Simulation summary

ZnTiO3 (Imma) by PBEsol+U (remark: doubtful) => mean electron mass 0.97 m_e
NiAs-type MoN (P6<sub>3</sub>/mmc), +1.5% biaxial strain in the (0001) plane by PBEsol => strain normal to the (0001) plane -0.862 %
CsReN<sub>2</sub>F<sub>2</sub> (C2/c), -2% uniaxial strain along [100] by PBEsol => lattice constant a 9.032 Å, lattice constant b 8.001 Å, lattice constant c 6.532 Å, density 5.756 g/cm³, mean distance to the nearest neighbour 1.997 Å, shortest distance from N to its first shell of neighbours 1.743 Å
spinel CdIn2O4 (Fd-3m) by MACE-MPA-0+D3(BJ) (machine-learned potential) => volume 14.2 Å³/atom; vs observed: volume = 13.75 Å³/atom (diffraction)
In<sub>2</sub>GaAlSb<sub>4</sub> (P-4m2) by r2SCAN => volume 32.1 Å³/atom
NbAl (Cmmm) by WC (remark: doubtful) => mean Fermi velocity 5.429 10⁵ m/s
ordered LaAl<sub>1.5</sub>In<sub>0.5</sub> (Pmm2), -1% biaxial strain in the (001) plane by PET-OMAD-S (machine-learned potential) => volume 23.9 Å³/atom
AgAuB4C4 (P2/m) by PET-MAD-S 1.6 (machine-learned potential) => energy of formation 0.24 eV/atom
MgCdSn2O6 (R3) by PBEsol => mean electron mass 0.22 m_e
RhCo (P-6m2) by PBE => volume 12.9 Å³/atom
Bi<sub>3</sub>Te<sub>2</sub>Se (P3m1), -0.8% biaxial strain in the (0001) plane by GFN1-xTB (tight binding) => volume 29.4 Å³/atom
GaAlAsSb (P3m1), +2.4% uniaxial strain along [1-100] by PBE (remark: without LO-TO splitting) => top optical phonon 340 cm-1
ordered Ge<sub>0.25</sub>Si<sub>0.75</sub>O<sub>2</sub> (C2), at 4 GPa by rigid-ion Morse (force field) => volume 12.2 Å³/atom
α-LaC<sub>2</sub>, -0.8% uniaxial strain along [001] by PBEsol => mean transverse strain 0.088 %
LaLuAl<sub>2</sub>O<sub>6</sub> (P2<sub>1</sub>/c) by PBEsol => volume 12.7 Å³/atom
FePtNi<sub>6</sub> (P4/mmm), +2% uniaxial strain along [110] by EAM (force field) => energy relative to the unstrained cell 2.220 meV/atom, uniaxial stress, positive in tension 2.998 GPa